Crystal; Symmetry; System; Theory; Remark; Result; expt.
CaYCo2Ge2 (calcium yttrium cobalt germanide); C2/m, No. 12; -; DFT-PBEsol; -; "lattice constant a 7.058 Å; b lattice parameter 4.079 Å; c-axis lattice parameter 7.567 Å; density 5.977 g/cm3; avg. NN distance rNN 2.564 Å; average nearest-neighbor distance around Y (CN = 12) 2.923 Å"; -
In-Ag-Zn compound InAgZn; P-6m2, No. 187; -; DFT-HSE06; -; wavenumber of the lowest-lying optical phonon at the Brillouin zone centre (negative if imaginary) 17.87 1/cm; -
SrAlZn2Si2; P-3m1; on the lattice of SrMgZn2Si2; DFT-PBEsol; -; ρλ figure of merit for c-axis transport 55.06 10⁻¹⁶ Ω m²; -
Co4CuAgAl4; Pm; -; DFT-PBEsol; -; "electronic DOS in a window of about ±0.4 eV centered on the Fermi energy 0.844 states/eV per atom; near-EF spin polarization -31.18 %; GH 53.13 GPa; Young's modulus (Voigt–Reuss–Hill average) 142.2 GPa; highest Gamma-point phonon wavenumber of the calculated cell 418.2 1/cm; maximum local spin moment 1.029 μ_B"; -
BeGeSb2; I-42d; -; rMS-RPBEl; -; formation energy per atom 0.04 eV/atom; -
Sr2CaPd3Si6 (strontium calcium palladium silicide); C2/m, No. 12; in the Sr2CaNi3Si6 lattice; DFT-PBEsol; -; calculated VBM–CBM gap 0.00 eV; -
Al3P2As; Imm2, No. 44; -; PET-OMat-S (machine-learned potential); -; "wavenumber of the lowest-lying optical phonon at the Brillouin zone centre (negative if imaginary) 109.0 1/cm; average κL at 300 K 42.06 W/m-K; isotopically pure lattice thermal conductivity κ_pure at 300 K, averaged over x, y and z 42.06 W/m-K"; -
La2CuSi (lanthanum copper silicide); Amm2, No. 38; -; SevenNet-0 (machine-learned potential); -; incompressibility 54 GPa; -
SrZrF6; Cmme; -; DFT-r2SCAN; -; "density 4.414 g/cm3; avg. NN distance rNN 2.134 Å; lattice constant a 7.549 Å; b lattice parameter 10.95 Å; c-axis lattice parameter 5.333 Å; mean distance between the strontium site and the 10 closest atoms 2.642 Å"; -
SnSi4O9; C2, No. 5; -; DFT-PBEsol; -; "orientationally averaged effective hole mass (harmonic average) 2.830 m_e; GH 65.24 GPa; Young's modulus (Voigt–Reuss–Hill average) 166.8 GPa; Poisson's ratio (Voigt–Reuss–Hill average) 0.278; polycrystalline P-wave velocity 7.284 km/s"; -
Mg2ScPd2; C2/m; -; DFT-HSE06; -; wavenumber of the lowest-lying optical phonon at the Brillouin zone centre (negative if imaginary) 82.63 1/cm; -
Ca-Ru-Ni-Ga compound CaRuNiGa2; I-4m2, No. 119; -; PBEsol+DMFT; -; "largest persistent d-electron local moment in the paramagnet 0.073 μ_B; largest unscreened (instantaneous) d-shell local moment 1.440 μ_B; QP mass enhancement 1.126"; -
carbon; Fd-3m, No. 227; uniaxial strain ε = +2.4% along [111]; GFN1-xTB (tight binding); -; calculated Eg (direct) 5.471 eV; unstrained C (diamond, Fd-3m): smallest direct gap 7.5 eV (approximate)
In6PSb5; P3m1, No. 156; -; DFT-PBEsol; -; incompressibility 45 GPa; -
MgHgCdS3 (magnesium mercury cadmium sulfide); Imm2, No. 44; -; DFT-PBEsol; -; incompressibility 59 GPa; -
Mg2SiO4; P-3m1; +0.5% biaxial strain in the (0001) plane; rigid-ion Morse (force field); -; V/N 10.9 Å³ per atom; unstrained Mg2SiO4 (Pnma): volume 10.33 Å³/atom (298 K, diffraction)
HfTi4S4Se6; P3m1; -2.4% uniaxial strain along [1-100]; DFT (LDA); -; electronic DOS in a window of about ±0.4 eV centered on the Fermi energy 0.360 states/eV per atom; -
ordered Sn0.75Ge0.25Se; Pm, No. 6; -; r²SCAN+rVV10; -; V/N 26.4 Å³ per atom; -
MgV2O6; Amm2; -; DFT-r2SCAN; -; V/N 14.8 Å³ per atom; MgV2O6 (C2/m): volume 11.28 Å³/atom (diffraction)
HgLaScCd; F-43m; -; DFT-PBEsol; -; wavenumber of the lowest-lying optical phonon at the Brillouin zone centre (negative if imaginary) 64.93 1/cm; -
η-AuSn4; Ccce; -1.5% uniaxial strain along [100]; DFT-HSE06; -; calculated VBM–CBM gap 0.00 eV; -
Ag2LaGeSi; I4mm, No. 107; (001) plane strained biaxially by +2.4%, remaining dimensions unchanged; SevenNet-0 (machine-learned potential); -; wavenumber of the lowest-lying optical phonon at the Brillouin zone centre (negative if imaginary) 58.51 1/cm; -
Ge3O4; P21/c; -; r²SCAN+rVV10; -; largest Ge–ligand distance in the first coordination shell 1.929 Å; -
PbSr3S4; P4/mmm; on the lattice of BaSr3S4; SevenNet-l3i5 (machine-learned potential); -; wavenumber of the lowest-lying optical phonon at the Brillouin zone centre (negative if imaginary) -64.71 1/cm; -
Zn-Sc-Hf compound ZnSc2Hf; P4/mmm, No. 123; -; PET-MAD-S 1.6 (machine-learned potential); -; wavenumber of the lowest-lying optical phonon at the Brillouin zone centre (negative if imaginary) 101.3 1/cm; -
Au-Ag-Zn compound Au3AgZn4; R-3m, No. 166; -; HSE03; -; electronic DOS in a window of about ±0.2 eV centered on the Fermi energy 0.222 states/eV per atom; -
Au2ZnSiS4; Pmn21; -1.2% biaxial strain in the (001) plane; DFT-r2SCAN; -; wavenumber of the lowest-lying optical phonon at the Brillouin zone centre (negative if imaginary) -28.90 1/cm; -
Ga5InTe3Se3; Cm, No. 8; -; PET-OMAD-S+D3(BJ) (machine-learned potential); -; incompressibility 31 GPa; -
ordered Cd0.4Hg0.6S0.2Te0.8; Cm, No. 8; uniaxial strain ε = -2.4% along [010]; DFT-r2SCAN; without LO-TO splitting; top zone-centre optical mode 255 1/cm; -
SrHOI; P63mc, No. 186; pressurized to 1.5 GPa; DFT-r2SCAN; without LO-TO splitting; top zone-centre optical mode 3720 1/cm; -
ScLi2O6Cl; R-3, No. 148; -; DFT-r2SCAN; doubtful; orientationally averaged effective hole mass (harmonic average) 2.332 m_e; -
Si4C3Ge; P-43m; -; DFT-r2SCAN; doubtful; "λep 0.156; 300 K electron mean free path 21.32 nm"; -